DFT results

## Bi4 Br2 O5 (P2_1, No. 4)
DFT-r2SCAN results
computed bandgap: 3.1 eV
experiment: Bi4 Br2 O5 (monoclinic, P21): band gap 2.27 eV (powder, nanostructure, UV-Vis diffuse reflectance)

## Cu3Si (C2/m)
DFT-r2SCAN results
copper 3d density of states at the Fermi energy per eV per copper atom: 0.081
silicon 3p density of states at the Fermi energy per eV per silicon atom: 0.32

## O6 Pd1 Se2 Sr1 (C2/c, No. 15)
DFT-r2SCAN results
electron m* (∥ b): 1.4 mₑ

## ordered IrIn0.5Al0.5 (P4/mmm, No. 123)
DFT-r2SCAN results
absorption cross section per unit volume of a small sphere in water from 400 to 700 nm: 17 μm²/μm³
absorption cross section per unit volume of a small sphere in water from 700 to 1350 nm: 8.1 μm²/μm³

## BaHgSiSe4 (Ama2)
r2SCAN+rVV10 results
⟨q_Bader⟩(Ba): 1.50 e
⟨q_Bader⟩(Hg): 0.45 e
⟨q_Bader⟩(Si): 2.24 e
⟨q_Bader⟩(Se): -1.05 e

## Sr2Mg3Rh2 (C2/m)
DFT-r2SCAN results
shear modulus G: 23.2 GPa
E: 59.7 GPa
negative ratio of transverse to axial strain: 0.29
theoretical density: 4.48 g/cc
inverse volume compressibility: 45.8 GPa
elastic anisotropy (universal index): 0.75

## ferrous sulfide (Cmme, No. 67)
r2SCAN+rVV10 results
distance between the nearest iron and sulfur atoms: 2.29 angstrom

## barium gallium silicide Ba2GaSi (P2_1/m, No. 11)
DFT-r2SCAN results
avg. Bader vol. (Ba): 32.4 Å^3
avg. Bader vol. (Ga): 33.4 Å^3
avg. Bader vol. (Si): 36.9 Å^3

## AgGaMo2O8 (P-3m1)
DFT-r2SCAN results
theoretical density: 4.72 g/cc

## cesium copper oxide CsCuO2 (Cmcm, No. 63)
DFT-r2SCAN results
non-SOC r2SCAN band gap: 1.35 eV

## intermetallic Y4Rh3 (R-3m, No. 166)
DFT-r2SCAN results
interband contribution to ε_2 at 3 eV: 8.5
interband contribution to ε_2 at 5 eV: 10

## intermetallic HgSnBi2 (R-3m, No. 166)
r2SCAN+rVV10 results
bare intraband plasma frequency ħω_p: 8.33 eV
lowest principal unscreened plasma frequency: 8.10 eV
lowest plasmon energy: 11.81 eV
plasmonic FOM (−Re ε/Im ε) at 633 nm: 2.2
solar absorptance of an opaque sample: 12 %
visible light transmittance of a 10 nm film: 18 %

## scandium niobium boride ScNbB4 (Immm, No. 71)
DFT-r2SCAN results
number of 3d electrons per scandium atom in filled states: 1.9
barycentre of the filled part of the Sc 3d band referenced to the Fermi energy: -3.50 eV
number of 4d electrons per niobium atom in filled states: 4.0
barycentre of the filled part of the Nb 4d band referenced to the Fermi energy: -3.83 eV
number of 2p electrons per boron atom in filled states: 2.5
barycentre of the filled part of the B 2p band referenced to the Fermi energy: -4.98 eV

## CrCo3 (Pmmn)
DFT-r2SCAN results
DOS(E_F): 0.72 per eV per atom

## scandium zirconium antimonide Sc3ZrSb4 (Cmmm, No. 65)
r2SCAN+rVV10 results
interband ε_2 averaged over 800–2500 nm: 11

## ZrPd5Al (P4/mmm)
DFT-r2SCAN results
absorption cross section per unit volume of a small sphere in water from 400 to 700 nm: 8.0 μm²/μm³
absorption cross section per unit volume of a small sphere in water from 700 to 1350 nm: 2.5 μm²/μm³